DFT results

Calculations on rock-salt lanthanum monotelluride with PBE+D3(BJ) yield a volume of 33.1 Å³ per atom. Measurements on it find a volume of 33.22 Å³/atom (diffraction).

With PBEsol, we obtain for B1 calcium sulfide (-0.75% biaxial strain parallel to (001)) a volume of 22.0 Å³ per atom. Experiment gives unstrained CaS (Fm-3m) a volume of 23.03 Å³/atom (diffraction).